Computed values

DFT-PBEsol predicts that Pb2ZrTiO6 in P4mm (-2% uniaxial strain along [110]) (remark: without LO-TO splitting) has a highest zone-center phonon frequency of 787 cm⁻¹.

DFT-PBEsol predicts that ZrHfO4 in I-4m2, no. 119 has a lowest optical phonon at the zone centre (negative if imaginary) of 127.1 cm⁻¹, a mean electronic relative permittivity of 4.308, a long-wavelength refractive index (mean over directions) of 2.076 and a birefringence (extraordinary less ordinary index) of -0.036.

PBE+D3(BJ) predicts that CdI2-type tin diselenide (+1% uniaxial strain along [11-20]) has a mean transverse strain of -0.293 %.

DFT-PBE gives antifluorite diiridium phosphide a density of states within about 0.2 eV of the Fermi level of 0.307 states/eV per atom, a mean Fermi velocity of 9.671 10⁵ m/s, a shear modulus (Hill average) of 85.71 GPa, a Young's modulus (Hill average) of 233.5 GPa, an elastic constant C11 of 585.1 GPa and an elastic constant C12 of 130.8 GPa.

DFT (LDA) gives Cd2SSe in Amm2 a calculated band gap of 0.0 eV.

hybrid DFT (HSE06) predicts that AuBr in P42/ncm (-1.2% biaxial strain in the (001) plane) has a calculated band gap of 2.1 eV.

DFT (LDA) predicts that La2ScCr in Pmm2 has a density of 6.492 g/cm³, a mean distance to the nearest neighbour of 3.054 Å, a lattice constant a of 3.281 Å, a lattice constant b of 5.024 Å, a lattice constant c of 5.815 Å and a mean distance from the Cr site to its 12 nearest neighbours of 3.212 Å.

DFT-PBE predicts that W5N6 in P6_3/mcm, no. 193 has a density of 14.10 g/cm³, a mean distance to the nearest neighbour of 2.124 Å, a lattice constant a of 4.929 Å, a lattice constant c of 11.23 Å and a mean distance from the W site to its 6 nearest neighbours of 2.147 Å.

MACE-MPA-0 (machine-learned potential) gives K2GeF6 in P-3m1 (on the lattice of K2IrF6) (remark: without LO-TO splitting) a highest zone-center phonon frequency of 548 cm⁻¹. When unstrained K2GeF6 (P-3m1) is measured, the highest zone-centre phonon is 630 cm⁻¹ (powder, Raman).

optB88-vdW gives Y4Te3 in R-3m, no. 166 a density of states within about 0.2 eV of the Fermi level of 0.663 states/eV per atom.

DFT-PBEsol gives beta-magnesium arsenide a lowest optical phonon at the zone centre (negative if imaginary) of 109.2 cm⁻¹.

DFT (r2SCAN) gives a sheet of Cu2WS4 (+4% uniaxial strain in its plane, at right angles to a shortest lattice vector) a hole mass (harmonic mean over directions) of 0.603 m_e, an energy relative to the unstrained cell of 10.36 meV/atom and a uniaxial stress, positive in tension of 1.960 N/m.